{"compound": "3R-WS2", "space_group": "R3m", "method": "DFT (r2SCAN)", "remark": "doubtful: it includes the strain energy of another functional's geometry", "formation energy [eV per atom]": -0.89, "lab value": "WS2 (P63/mmc): formation enthalpy -259.4 kJ/mol (thermochemical tables)"}
{"compound": "CSi3", "space_group": "P-4m2", "system": "As at the C position (As_C), dopant: As, 12.5%", "method": "PBE+D3(BJ)", "density of states within about 0.4 eV of the Fermi level [states/eV per atom]": 0.102}
{"compound": "TiNbGe4", "space_group": "F222", "method": "MACE-MPA-0 (machine-learned potential)", "lowest optical phonon at the zone centre (negative if imaginary) [cm⁻¹]": 102.3}
{"compound": "OsSb2", "space_group": "Pnnm", "system": "(100) surface, 11.9 Å film", "method": "DFT (r2SCAN)", "surface energy [J/m²]": 2.00}
{"compound": "LiIr3", "space_group": "Imm2", "system": "(100)-oriented surface, 6.7 Å thick film", "method": "optB88-vdW", "density of states within about 0.2 eV of the Fermi level [states/eV per atom]": 0.850}
{"compound": "MgZnF4", "system": "(100) film, about 13 Å thick ({110} on the underlying tetragonal axes)", "method": "PBE+U", "ionization potential [eV]": 9.02}
{"compound": "BiSbSe3", "space_group": "R3m", "system": "atomically thin sheet, 2L", "method": "r2SCAN+D3(BJ)", "computed band gap [eV]": 0.64}
{"compound": "Bi2InSbS6", "space_group": "Cm", "method": "r2SCAN+D3(BJ)", "mean distance from Sb to its 3 nearest neighbours [Å]": 2.539, "mean distance from In to its 3 nearest neighbours [Å]": 2.509}
{"compound": "LaRhGe3", "space_group": "Fmm2", "system": "neutral Ge-on-Rh antisite (Ge_Rh), (110) biaxial strain ε = +1.2% (indexed on the ordered crystal's axes), 25 atoms per cell", "method": "DFT-PBEsol", "mean outward shift of the defect site's first shell of neighbours [Å]": 0.130, "largest shift of a host atom [Å]": 0.150}
{"compound": "BiSbSe2Te", "space_group": "R3m", "system": "atomically thin sheet, 3L", "method": "MACE-MPA-0+D3(BJ) (machine-learned potential)", "cleavage energy [J/m²]": 0.40}
{"compound": "CsSbO2", "space_group": "C2/c", "system": "(001) surface, 9.4 Å film", "method": "BLYP+D3", "computed smallest direct gap [eV]": 2.195}
{"compound": "cotunnite-type BaBr2", "system": "(001)-oriented surface, 4.9 Å thick film", "method": "DFT-PBEsol", "surface energy [J/m²]": 0.14}
{"compound": "CoNi2Si6", "space_group": "Immm", "system": "(100)-oriented surface, 5.6 Å thick film", "method": "DFT (LDA)", "mean distance to the nearest neighbour [Å]": 2.281, "distance between the film's outermost nuclei [Å]": 3.820, "shortest distance between two atoms [Å]": 2.247}
{"compound": "TiO2(B)", "space_group": "C2/m", "system": "(001) surface, 12.5 Å film", "method": "DFT-PBEsol", "electron affinity [eV]": 4.38, "lab value": "TiO2 (rutile, P42/mnm): electron affinity 4 eV"}
{"compound": "L12 Fe3Pt", "space_group": "Pm-3m", "system": "(111) surface, 4.2 Å film", "method": "WC", "remark": "doubtful: it includes the strain energy of another functional's geometry", "surface energy [J/m²]": 2.22}
{"compound": "HfScZr2Cu4Si8", "space_group": "I4mm", "method": "DFT-PBEsol", "formation energy [eV per atom]": -0.56}